How well do first-principles methods describe L21 Fe2CrAl?

Net moment
- lab: 0.3952 μB (saturation moment per atom, 2 K, SQUID)
- calculated, SCAN: 0.25 μB/atom
- calculated, WC: 0.222 μB/atom
- calculated, r²SCAN: 0 μB/atom
- calculated, PBEsol: 0.236 μB/atom
- calculated, PBE: 0.241 μB/atom
- calculated, LDA: 0 μB/atom

Lattice constant a
- lab: 5.805 Å (L2_1)
- lab: 5.791 Å (295 K, powder X-ray diffraction)
- lab: 5.784 Å (powder, synchrotron XRD)
- calculated, PBEsol: 5.596 Å